## GdScS3 (space group Pnma)
HSEsol results
a-axis lattice constant: 7.008 Å
cell length b: 9.409 Å
unit-cell edge length c: 6.340 Å
experiment: a = 7.036, b = 9.457, c = 6.383 Å (diffraction, on the paper's own axes)

## Tm2ZnS4 (space group Pnma)
LAK results
remark: 4f levels left out
calculated direct gap Eg^dir: 3.07 eV
experiment: band gap 3.6 eV (olivine type)

## BaGd2ZnO5 (space group Pnma)
r2SCAN+rVV10 results
calculated direct gap Eg^dir: 3.43 eV

## Heusler Ni2NbGa (space group Fm-3m)
B3LYP results
a-axis lattice constant: 6.004 Å
experiment: a = 5.956 Å (experimental value quoted from Waki et al.)

## L12 ScAl3 (space group Pm-3m)
r2SCANh results
elastic constant C33: 204 GPa
elastic constant C44: 83.3 GPa
elastic constant C66: 83.3 GPa

## K3Cu3Th2S7 (space group Cmcm)
HSE06 hybrid DFT results
ΔHf: -1.50 eV per atom

## LaAu (space group Pnma)
DFT-LDA results
volume per atom: 25.8 Å³ per atom

## OsSe2 (space group Pa-3)
HSEsol results
ΔHf: -0.42 eV per atom
experiment: formation enthalpy -120.1 kJ/mol (298.15 K)

## Ti3AlC2 MAX phase
DFT (PBEsol) results
elastic constant C33: 310 GPa
elastic constant C44: 126 GPa
elastic constant C66: 147 GPa

## bromargyrite (AgBr)
r2SCAN0 results
ΔHf: -0.60 eV per atom
experiment: formation enthalpy -100.4 kJ/mol, or -0.5203 eV/atom (bromargyrite, 298 K)

## 312 MAX phase Ti3GeC2
LAK results
modulus of elasticity in shear (isotropic): 138 GPa
orientation-averaged Young's modulus: 331 GPa
isotropic Poisson ratio ν: 0.201
elastic constant C11: 370 GPa
elastic constant C12: 93.6 GPa
elastic constant C13: 95.5 GPa
experiment: shear modulus 145 GPa (polycrystal, 298 K, resonant ultrasound spectroscopy), Young's modulus 340 GPa (300 K, ultrasonic pulse echo), Poisson's ratio 0.19 (300 K, ultrasonic pulse echo)

## CsTbCdSe3 (space group Cmcm)
MS2 results
a-axis lattice constant: 4.260 Å
cell length b: 16.135 Å
unit-cell edge length c: 11.073 Å
experiment: a = 4.261, b = 15.832, c = 11.11 Å (153 K, diffraction, on the paper's own axes)

## beryllonite (NaBePO4)
HSEsol results
ΔHf: -2.65 eV per atom

## orthorhombic BaI2 (space group Pnma)
rVV10 results
volume per atom: 42.6 Å³ per atom
experiment: volume 42.18 Å³/atom (diffraction)

## corundum-type V2O3
r2SCAN+D3 results
calculated bandgap: 0.00 eV
experiment: V2O3 (phase not stated): band gap 0.66 eV (70 K)

## delta-CsPbI3 (space group Pnma)
RPBE results
volume per atom: 54.8 Å³ per atom
experiment: volume 44.51 Å³/atom (295 K, diffraction)

## Fe3P (space group I-4)
r2SCAN+D4 results
Fe spin moment: 2.64 Bohr magnetons
experiment: ordered moment 2.12 μB (for Fe, neutron diffraction)

## zinc-blende AlAs (space group F-43m)
SCAN results
ωTO(Γ): 361 cm⁻¹
experiment: zone-centre TO phonon 362 cm⁻¹ (zincblende, 298 K)

## D024 TiPd3 (space group P6_3/mmc)
AM05 results
a-axis lattice constant: 5.463 Å
unit-cell edge length c: 8.923 Å
experiment: a = 5.489, c = 8.964 Å

## IrSb3 (space group Im-3)
PBE+D3 results
a-axis lattice constant: 9.293 Å
experiment: a = 9.253 Å (skutterudite, 298 K)

## perovskite BaZrS3
r2SCAN meta-GGA results
volume per atom: 25.3 Å³ per atom

## In2BP3O12 (space group P63/m)
BLYP results
calculated direct gap Eg^dir: 3.65 eV

## PbFeO(BO3) (space group Pnma)
r2SCAN+rVV10 results
Fe spin moment: 3.81 Bohr magnetons

## VMoO5 (space group P4/n)
SCAN results
a-axis lattice constant: 6.574 Å
unit-cell edge length c: 4.258 Å
experiment: a = 6.608, c = 4.265 Å